First-principles data

- YScInN3 (space group P3m1), -2.25% equibiaxial strain in (10-10): LAK calculated band gap 1.7 eV
- fluorite-type SrCl2, -3% equibiaxial strain in (001): LDA calculated band gap 4.9 eV [observed: unstrained SrCl2 (Fm-3m): band gap = 7.5 eV (Cl K and L2)]
- MgTa2C (space group R3m): rSCAN calculated band gap 0.0 eV
- SnSb2S2Te2 (space group R3m), uniaxially strained by +2.4% along [1-100], zero transverse strain: SOGGA calculated band gap 0.0 eV
- ordered In0.25Ga0.75As0.5Sb0.25P0.25 (space group Pm): LDA calculated band gap 0.0 eV
- K2NaSbS2Se2 (space group Fmm2): r²SCAN calculated band gap 2.0 eV
- Ti2MoAlN2 (space group Imm2), under 4 GPa: LDA calculated band gap 0.0 eV
- Na2SnZrSe2S2 (space group P2/m): GGA-PBEsol calculated band gap 0.0 eV